Calculations on GaHBr in No. 12 with r2SCAN yield a cell volume per atom of 28.7 A^3/atom.
Calculations on AuCs2As in No. 63 (-1.5% biaxial strain in the (001) plane) with r2SCAN (remark: doubtful) yield an average ε_∞ of 6.379 and a n_∞ (orientational average) of 2.526.
With optB88-vdW, we obtain for BaCd2 in P6/mmm (remark: doubtful) an avg. Fermi velocity v_F of 4.391 10⁵ m/s.
With HSE06+BSE, we obtain for BaCa2Te3 in No. 164 a BSE refractive index at 589 nm of 2.941.
Calculations on RuTaHf2 in No. 123 with HSE06 yield a calculated band-gap energy of 0.00 eV.
With HSEsol, we obtain for ZrAl2 (zirconium dialuminide) in No. 191 (-3% uniaxial strain along [1-100]) a cell volume per atom of 17.4 A^3/atom.
Calculations on GaAuTa2 in No. 35 with TM yield a cell volume per atom of 16.9 A^3/atom.
Calculations on VZrI6 in No. 162 (at 2 GPa) with PBEsol+DMFT (remark: not the ground state) yield a calculated band-gap energy of 1.29 eV.
Calculations on In2CdTi2Zr in No. 139 with HSE06 yield a cell volume per atom of 19.8 A^3/atom.
With RPA@r²SCAN, we obtain for AuAg3Pd4 in No. 166 a heat of formation of -0.10 eV/atom.
Calculations on FeV3 in No. 223 (-1.5% biaxial strain in the (001) plane) with PBEsol yield a cell volume per atom of 11.8 A^3/atom.
Calculations on CMo2 in P-3m1 (+1.5% biaxial strain in the (10-10) plane) with r2SCAN (remark: without LO-TO splitting) yield a maximum zone-center phonon frequency (no LO-TO splitting) of 602 cm⁻¹.
Calculations on Sn2Ru in No. 140 (+2% biaxial strain in the (110) plane) with BEEF-vdW yield a cell volume per atom of 20.8 A^3/atom. As measured, unstrained Sn2Ru (I4/mcm) has a volume of 19.37 Å³/atom (diffraction).
Calculations on Al7P5As2 in No. 160 with PET-OMat-S (machine-learned potential) yield a C44 of 39.46 GPa, a Poisson's ratio (Voigt–Reuss–Hill average) of 0.258, a Vickers hardness (empirical model) of 6.773 GPa, a longitudinal acoustic velocity (polycrystalline average) of 7.119 km/s, a S-wave velocity of the polycrystalline material of 4.069 km/s and a Debye temperature (elastic) of 483.3 K.
Calculations on GaAgPt2 in No. 69 with HSE06 yield a cell volume per atom of 15.3 A^3/atom.
Calculations on CuSeO3 (copper selenite) in No. 2 (at 8 GPa) with r²SCAN+D3(BJ) (remark: not the ground state) yield a density of 5.777 g/cc, a ⟨d_NN⟩ of 1.758 Å, a minimum first-shell distance around O of 1.666 Å and a ΔV/V_0 of -20.40 %.